Calculated properties

formula; symmetry; case; theory; result; experiment
rock-salt CaSe; Fm-3m; -; WC+SOC; directional harmonic mean hole mass ⟨1/m_h*⟩⁻¹ 0.365 m_0; -
fluorite-type PtAl2; Fm-3m; (110) biaxial strain, ε = +3%; PBEsol; "D_calc 7.931 g/cm³; average nearest-neighbor distance 2.554 angstrom; minimum distance from Pt to its nearest neighbors 2.554 angstrom; longest Pt bond length in the first coordination shell 2.590 angstrom; out-of-plane strain normal to (110) -4.120 %"; unstrained PtAl2 (Fm-3m): density 7.963 g/cm³ (X-ray)
rock-salt SrS; -; +2.4% uniaxial strain parallel to [111]; HSE06@PBE; computed bandgap 3.46 eV; unstrained SrS (rock salt, Fm-3m): band gap 4.3 eV (indirect)
MgAg2Zn; Fm-3m; -; LDA; cell volume per atom 15.5 Å³/atom; volume 16.78 Å³/atom (diffraction)